Computed values

Formula & Symmetry & System & Theory & Remark & Result & experimental value \\
\hline
Al2Ga3Sb2As3 & Cm & - & PBEsol & doubtful & electron band mass 0.05 m₀ & - \\
KNa2Ag3SbP & R3m & - & PBEsol & without LO-TO splitting & highest phonon wavenumber at q = 0 (without LO–TO splitting) 318 1/cm & - \\
FeGa & Pm-3m & - & LDA & - & formation energy -0.19 eV/atom & - \\
BaZn2GaGe & I-4m2 & - & r²SCAN & - & average DOS within approximately ±0.2 eV of the Fermi level 0.406 states/eV per atom; free-carrier plasma energy averaged over all directions 5.339 eV; intraband plasma energy for polarisation parallel to the basal plane 6.021 eV; ħω_p,c 3.607 eV; direction-averaged ρλ 13.90 10⁻¹⁶ Ω m²; resistivity–mean free path product in the basal plane 11.15 10⁻¹⁶ Ω m² & - \\
Y4SnN2S & P-6m2 & - & HSEsol & - & average DOS within approximately ±0.2 eV of the Fermi level 0.257 states/eV per atom & - \\
In4P2AsSb & P3m1 & -3% (0001) biaxial strain, out-of-plane dimension fixed & vdW-DF2 & without LO-TO splitting & highest phonon wavenumber at q = 0 (without LO–TO splitting) 287 1/cm & - \\
SrSnC & P4/nmm & fixed SrSnN cell & PBEsol & - & average DOS within approximately ±0.2 eV of the Fermi level 0.369 states/eV per atom; free-carrier plasma energy averaged over all directions 2.901 eV; intraband plasma energy for polarisation parallel to the basal plane 2.985 eV; ħω_p,c 2.726 eV; direction-averaged ρλ 25.67 10⁻¹⁶ Ω m²; resistivity–mean free path product in the basal plane 25.62 10⁻¹⁶ Ω m² & - \\
AgHgAsO4 & I-4 & - & MACE-MPA-0 (machine-learned potential) & - & cell volume per atom 17.7 Å³/atom & - \\
ZrTiS4 & P2/m & - & r2SCAN+D3(BJ) & - & cell volume per atom 20.8 Å³/atom & - \\
Ba2TeCl2 & P-3m1 & - & PBEsol & - & directionally averaged long-wavelength refractive index 2.046; n_e − n_o -0.083 & - \\
ZnB2SiO6 & R-3 & - & PBEsol & - & formation energy -2.33 eV/atom & - \\
Ti2Co3NiAl6 & I4mm & at 6 GPa & r²SCAN & - & a 3.933 Å; c lattice constant 19.34 Å; density ρ 5.477 g/cc; ⟨d_NN⟩ 2.483 Å; shortest Co–neighbor distance in the first coordination shell 2.419 Å; d_max from Co to its first coordination shell 2.440 Å & - \\
NbZn2Al & P4/mmm & - & SevenNet-l3i5 (machine-learned potential) & - & G_H 45.19 GPa; VRH Young's modulus 121.2 GPa; single-crystal elastic constant C11 175.5 GPa; single-crystal elastic constant C12 95.06 GPa; single-crystal elastic constant C13 109.8 GPa; single-crystal elastic constant C33 165.0 GPa & - \\
In3Ga2Sb5 & R3m & - & r²SCAN & - & lowest zone-center optical phonon frequency (negative if imaginary) 27.76 1/cm; lattice thermal conductivity at 300 K, averaged over x, y and z 11.84 W/m·K; lattice thermal conductivity perpendicular to the c axis at 300 K 12.57 W/m·K; orientation-averaged phonon thermal conductivity at 300 K for isotopically pure material 11.95 W/m·K & - \\
Ge7Si3C4 & R3m & - & r²SCAN & - & bulk modulus B 100 GPa & - \\
SrSc2O4 & Ama2 & - & PBEsol & - & hole conductivity effective mass (directional harmonic mean) 4.996 m₀ & - \\
IrCu2Al & F-43m & - & r²SCAN & - & density ρ 11.27 g/cc; ⟨d_NN⟩ 2.549 Å; a 5.887 Å; mean distance d_avg of the 8 nearest atoms from the Ir site 2.549 Å & - \\
KTaO3 & Pm-3m & +5.4% shear strain between [001] and [110] & HSE06 & - & calculated direct gap E_g,dir 3.931 eV & unstrained KTaO3 (Pm-3m): smallest direct gap 4.15 eV (295 K, spectroscopic ellipsometry) \\
TaWCN & Pm & - & PBEsol & doubtful & λ 0.094; electron mean free path λ (300 K) 39.64 nm & - \\
Ga2Al3As5 & Cm & - & r²SCAN & - & calculated direct gap E_g,dir 1.881 eV & - \\
Li2GeSe2Te & Imm2 & +3% biaxial strain in the (001) plane & PBEsol & - & lowest zone-center optical phonon frequency (negative if imaginary) 54.99 1/cm & - \\
CrB-type scandium monosilicide & Cmcm & pressurized to 2.5 GPa & HSEsol & - & cell volume per atom 17.2 Å³/atom & - \\
LiNa2BiBr6 & R3 & - & TASK & doubtful & electron band mass 2.05 m₀ & - \\
B2 CoGa & Pm-3m & at 6 GPa & PET-OMAD-S (machine-learned potential) & - & polycrystalline longitudinal sound velocity 5.627 km s⁻¹; transverse elastic wave velocity in the polycrystal 2.708 km s⁻¹; Debye temperature from elastic constants 406.3 K & - \\
Au3Ag & P-6m2 & - & PBEsol & - & phonon-limited basal-plane resistivity at 300 K 2.715 μΩ cm; phonon-limited resistivity along the c axis at 300 K 4.003 μΩ cm; λ 0.199; electron mean free path λ (300 K) 29.98 nm & - \\
LaY3O8 & Cm & - & vdW-DF-cx & doubtful: it includes the strain energy of another functional's geometry & formation energy -3.14 eV/atom & - \\
BiSbSe2Te & P2_1/m & - & HSE06+D3(BJ) & - & lowest zone-center optical phonon frequency (negative if imaginary) 42.16 1/cm & - \\
MgCu2Sn2 & C2/m & - & r²SCAN & - & lowest zone-center optical phonon frequency (negative if imaginary) 69.50 1/cm & - \\
Ta4CuAl3 & P3m1 & - & PBEsol & - & average DOS within approximately ±0.2 eV of the Fermi level 0.731 states/eV per atom & - \\
MoGeO2 & C2/m & - & PBEsol & doubtful: it relaxed to a cell whose proportions differ from the given one's by over 8%; without LO-TO splitting & highest phonon wavenumber at q = 0 (without LO–TO splitting) 599 1/cm & - \\
BaLaPd2Sb2 & P-3m1 & - & HISS & - & calculated energy band gap 0.00 eV & - \\
BaCaAs2 & P-6m2 & [1-100] axis strained uniaxially by +2% & r²SCAN & - & strain energy E_s 2.380 meV/atom; uniaxial stress (tension positive) 1.222 GPa & - \\